{"formula": "orthorhombic Mn₂CuB₂", "sg": "Cmmm", "xc": "r2SCAN meta-GGA", "computed Eg [eV]": 0.00}
{"formula": "monoclinic NaCuZn₂F₇", "sg": "C2/c", "xc": "r2SCAN+U+rVV10", "volume per atom [A^3/atom]": 11.8}
{"formula": "VO2(M1)", "sg": "P21/c", "xc": "r2SCAN+U", "K0 [GPa]": 197, "measured": "bulk modulus 194 GPa (monoclinic M1, single crystal, 300 K, single-crystal XRD equation of state)"}
{"formula": "Ti5Ga3O", "sg": "P63/mcm", "xc": "r2SCAN meta-GGA", "remark": "the magnetic order is undecided", "net spin moment [μB/atom]": 0.00}
{"formula": "orthorhombic SiSe", "sg": "Pnma", "xc": "rev-vdW-DF2", "computed Eg [eV]": 0.00}
{"formula": "hexagonal YRh₃", "sg": "P6₃/mmc", "xc": "the RPA on the volume (on r2SCAN's orbitals)", "RPA equilibrium volume [A^3/atom]": 17.05}
{"formula": "BiTa2O6F", "sg": "Imma", "case": "(110) surface", "xc": "r2SCAN meta-GGA", "remark": "perhaps lowered by a distortion", "specific surface energy [J m-2]": 0.76}
{"formula": "tetragonal CaFe₄B₄(110) surface", "sg": "P4₂/n", "xc": "r2SCAN meta-GGA", "specific surface energy [J m-2]": 2.08}
{"formula": "HoFeO3", "sg": "Pnma", "xc": "r2SCAN+U", "remark": "4f moments left out", "net spin moment [μB/atom]": 0.00, "measured": "saturation moment per atom 0.0082 μB (orthoferrite, in a saturating field, weak ferromagnetic moment of canted antiferromagnet)"}
{"formula": "orthorhombic Ca₃GaAs₃", "sg": "Pnma", "xc": "r2SCAN+rVV10", "K0 [GPa]": 52}
{"formula": "tetragonal FeCo₂Al₄", "sg": "I4/mmm", "xc": "r2SCAN meta-GGA", "volume per atom [A^3/atom]": 13.0}
{"formula": "monoclinic BaAuO₂", "sg": "C2/m", "xc": "HSE06 hybrid DFT", "modulus of elasticity (HSE06) [GPa]": 76, "G_HSE06 [GPa]": 28, "bulk modulus of elasticity [GPa]": 80.1}
{"formula": "GeTe2", "sg": "I-42d", "case": "(101) surface", "xc": "r2SCAN+rVV10", "remark": "may be polar", "specific surface energy [J m-2]": 0.48}
{"formula": "monoclinic Ba(ClO₃)₂·H₂O", "sg": "C2/c", "xc": "r2SCAN meta-GGA", "rigidity modulus [GPa]": 15, "modulus of elasticity in tension [GPa]": 39}
{"formula": "SnWO4", "sg": "Pnna", "xc": "HSE06 hybrid DFT", "computed minimum direct band gap [eV]": 2.15, "computed fundamental gap including spin–orbit effects [eV]": 2.05, "measured": "band gap 1.7 eV (α, approximate); SnWO4 (β, P213): band gap 2.7 eV (approximate)"}
{"formula": "BaSi7P10", "sg": "P1", "xc": "AFQMC on cohesion (against r2SCAN)", "AFQMC correction to the cohesive energy [eV per atom]": 0.12}
{"formula": "monoclinic Ni₃Pd₇", "sg": "C2/m", "case": "u: 4.0, double counting: fixed, bands: pbesol, kelvin: 600", "xc": "PBEsol+DMFT at 600 K with U = 4 eV and a fixed double counting", "minimum of the magnetic-ion character at the VBM and at the CBM (DMFT, 0 if gapless or if the gap is set by a wide band) [%]": 0.00}
{"formula": "triclinic TaWO₅", "sg": "P-1", "xc": "evGW0", "computed Eg [eV]": 1.38}
{"formula": "low cordierite Mg₂Al₄Si₅O₁₈", "xc": "r2SCAN meta-GGA", "formation enthalpy [eV per atom]": -3.14, "measured": "formation enthalpy -9158.7 kJ/mol (cordierite, 298 K, assessed for consistency with phase equilibria)"}
{"formula": "orthorhombic Sr₃SnS₄", "sg": "Pmmm", "xc": "r2SCAN meta-GGA", "volume per atom [A^3/atom]": 27.0}
{"formula": "NbRh", "sg": "P4/mmm", "case": "(110) surface", "xc": "r2SCAN meta-GGA", "WF [eV]": 4.37}
{"formula": "triclinic Li₂W₂O₇", "sg": "P-1", "xc": "HSE06 hybrid DFT", "computed Eg [eV]": 5.10, "measured": "optical gap 4.03 eV (powder, absorption onset in UV-Vis diffuse reflectance)"}
{"formula": "monoclinic Li₄Fe₇O₁₂", "sg": "C2/m", "xc": "r2SCAN+U, by a search for non-collinear orders", "net magnetisation with non-collinear spins allowed [μB per formula unit]": 0.00}
{"formula": "Cs2MnF5", "sg": "P4/mmm", "xc": "r2SCAN+U", "net spin moment [μB/atom]": 0.00}
{"formula": "CaV2O6", "sg": "C2/m", "xc": "r2SCAN meta-GGA", "K0 [GPa]": 61, "measured": "bulk modulus 49.1 GPa (powder, high-pressure synchrotron X-ray diffraction)"}
{"formula": "orthorhombic VO", "sg": "Pmmn", "xc": "r2SCAN+U", "volumetric mass density [g/cm³]": 5.55, "energy relative to the most stable decomposition products [meV atom⁻¹]": -2, "measured": "VO (cubic, defect NaCl type, Fm-3m): density 5.76 g/cm³"}
{"formula": "trigonal PdAs₂O₆", "sg": "P-31m", "case": "substrate: sapphire(0001)", "xc": "r2SCAN meta-GGA", "misfit strain for the best simple match to sapphire(0001) [%]": 1.7, "in-plane strain ε at the optimal symmetry-retaining epitaxial match with sapphire(0001) [%]": 1.7, "epitaxial strain on sapphire(0001) (best simple lattice match that preserves symmetry) [%]": 1.7, "area of the smallest cell commensurate with sapphire(0001) at no more than 2% misfit [Å²]": 20}
{"formula": "rhombohedral NaScS₂", "sg": "R-3m", "xc": "r2SCAN meta-GGA", "rigidity modulus [GPa]": 39, "modulus of elasticity in tension [GPa]": 95}
{"formula": "TiFeSb", "sg": "F-43m", "case": "temperature: 1600", "xc": "PET-OMat", "spread in axial thermal expansivity (largest minus smallest) from 300 to 1600 K, by molecular dynamics with a foundation-model potential [10⁻⁶/K]": 0.0}
{"formula": "monoclinic BaMo₂O₆(SeO₃)", "sg": "P2₁", "xc": "derived from G0W0@HSE06", "Eg(G0W0) − Eg(HSE06) [eV]": 1.18}
{"formula": "monoclinic NaAl(PO₄)F", "sg": "C2/c", "xc": "HSE06 hybrid DFT", "computed Eg [eV]": 7.75}
{"formula": "monoclinic SeS₇", "sg": "C2/c", "xc": "HSE06 hybrid DFT", "computed minimum direct band gap [eV]": 2.98}